Computed values

ErAu2 [I4/mmm] was studied in revPBE, where its unit-cell edge length a equals 3.746 angstrom and its lattice constant c equals 9.070 angstrom. When it is measured, a = 3.665, c = 8.932 Å (CaC2 type).
Within OFR2, Cr3Ir [Pm-3n] (remark: in its own antiferromagnetic order) is found to have a total magnetic moment per atom of 0.00 μB per atom.
alpha-SnO was studied in HSE06, where its theoretical bandgap equals 0.84 eV. In the lab, SnO (P4/nmm) shows a band gap of 0.7 eV (indirect, optical absorption).
wurtzite ZnS [P63mc] was studied in r2SCAN, where its formation energy equals -0.98 eV per atom. In the lab, ZnS (phase not stated) shows a formation enthalpy of -48.5 kcal/mol (298 K).
pyrophanite (TiMnO3) was studied in PBE+U, where its NAC-corrected ω_max at Γ equals 718 1/cm.
Within HSE06+D3, BeAlSiO4(OH) [P21/c] is found to have a shear modulus (isotropic average) of 102 GPa, an orientation-averaged Young's modulus of 253 GPa, an isotropic Poisson's ratio of 0.237, an elastic stiffness coefficient c11 of 302 GPa, an elastic stiffness coefficient c12 of 88.6 GPa and an elastic stiffness coefficient c13 of 106 GPa.
Within vdW-DF2, cubic V3Si is found to have a spin moment per V atom of 0.00 μB.
TlCl [Pm-3m] was studied in PBE, where its formation energy equals -1.01 eV per atom. Experiment gives it a formation enthalpy of -204.1 kJ/mol (298 K).
Within BLYP, CeIn3 [Pm-3m] is found to have a formation energy of -0.37 eV per atom. When CeIn3 (Pm-3m) is measured, the formation enthalpy is -47.88 kcal/mol, or -0.5191 eV/atom (AuCu3 type, 298 K, DTA).
demicheleite-(Cl) (BiSCl) was studied in optB86b-vdW, where its formation energy equals -0.79 eV per atom. As measured, it has a formation enthalpy of -208 kJ/mol (give or take 0.023, at 298 K, from decomposition pressures).
rock-salt SrTe [Fm-3m] (on the r2SCAN+rVV10 structure) was studied in PBE0, where its theoretical bandgap equals 3.10 eV. When it is measured, the smallest direct gap is 3.6 eV (optical spectroscopy).
Within revPBE+D3, ZnAl2O4 spinel [Fd-3m] is found to have a bulk modulus of 195 GPa. Experimentally, it has a bulk modulus of 201.7 GPa (gahnite, powder, isothermal, third-order Birch-Murnaghan, unusually high K' = 7.62).
the silver palladium oxide Ag2PdO2 [Immm] was studied in r2SCAN0, where its atomic volume equals 13.6 Å^3/atom. As measured, it has a volume of 13.56 Å³/atom (diffraction).
Within rVV10, Reuss's bound, as under hydrostatic pressure, 1T-VSe2 [P-3m1] is found to have a bulk modulus of 36 GPa. In experiments on it, the bulk modulus is 46.5 GPa (1T trigonal, 300 K, high-pressure powder x-ray diffraction).
beta-MoAg2O4 was studied in RPBE (remark: without LO-TO splitting), where its highest optical phonon frequency at Γ equals 829 1/cm. Experimentally, it has a highest zone-centre phonon of 873 cm⁻¹ (powder, micro-Raman).
NaCl-type NaI was studied in HSE06+D3 (remark: without LO-TO splitting), where its highest optical phonon frequency at Γ equals 138 1/cm. Experimentally, NaI (Fm-3m) has a highest zone-centre phonon of 115 cm⁻¹ (film, far-infrared transmission).
Within HSE06+D3, jamesonite FePb4Sb6S14 (remark: D3 may have made this false) is found to have a theoretical direct gap E_g^dir of 1.69 eV.
Within PBE, the silver tungsten oxide Ag2WO4 [Pnn2] is found to have an atomic volume of 14.4 Å^3/atom.
Within MS2, Heusler AlHfPd2 is found to have a unit-cell edge length a of 6.353 angstrom. In the lab, it shows a = 6.373 Å (polycrystal, powder X-ray diffraction).
the erbium bismuth tungsten oxide ErBiW2O9 [Pnma] (using the r²SCAN-relaxed structure) was studied in PBE0 (remark: 4f levels left out), where its theoretical bandgap equals 4.94 eV.
Within r2SCANh, Eu [Im-3m] (remark: in its own antiferromagnetic order) is found to have a total magnetic moment per atom of 0.00 μB per atom.
Within r2SCANh, Ca2InNbO6 [P21/c] is found to have a formation energy of -2.91 eV per atom.
Within vdW-DF2, the sodium zinc tin sulfide Na2ZnSn2S6 [Fdd2] is found to have a unit-cell edge length a of 13.387 angstrom, a unit-cell edge length b of 24.502 angstrom and a lattice constant c of 7.417 angstrom. Experimentally, it has a = 12.951, b = 23.58, c = 7.285 Å (293 K, diffraction, on the paper's own axes).
beta-MnS [F-43m] was studied in r2SCAN+D4, where its atomic volume equals 21.0 Å^3/atom. In experiments on it, the volume is 21.95 Å³/atom (diffraction).
Within HSE06+D3, the magnesium gallium sulfide MgGa2S4 [C2/c] is found to have a theoretical direct gap E_g^dir of 3.37 eV.
YAG (Al5Y3O12) [Ia-3d] was studied in r2SCAN+rVV10 (remark: the highest polar mode's), where its zone-centre transverse optical phonon frequency equals 796 1/cm.
columbite Nb2NiO6 was studied in r2SCAN, where its spin moment per Ni atom equals 1.64 μB.
berthierite (FeSb2S4) [Pnma] was studied in r2SCAN+rVV10, corrected for spin-orbit coupling, where its formation energy equals -0.35 eV per atom. In the lab, it shows a formation enthalpy of -256.2 kJ/mol (298.15 K, critical compilation of equilibrium and calorimetric data).
Within LAK, lawsonite (CaAl2Si2O7(OH)2·H2O) [Cmcm] is found to have a theoretical bandgap of 6.14 eV.
Co3O4 [Fd-3m] was studied in r2SCAN+D3 (remark: D3 may have made this false), where its bulk modulus equals 234 GPa. Experiment gives it a bulk modulus of 190 GPa.
Within HSE06+D3, the gadolinium rhodium silicide GdRh2Si2 [I4/mmm] is found to have a unit-cell edge length a of 3.985 angstrom and a lattice constant c of 9.833 angstrom. As measured, GdRh2Si2 (I4/mmm) has a = 4.042, c = 9.986 Å (ThCr2Si2-type tetragonal, powder X-ray diffraction).
Within r2SCAN+D3, hcp Sc is found to have a total magnetic moment per atom of 0.68 μB per atom.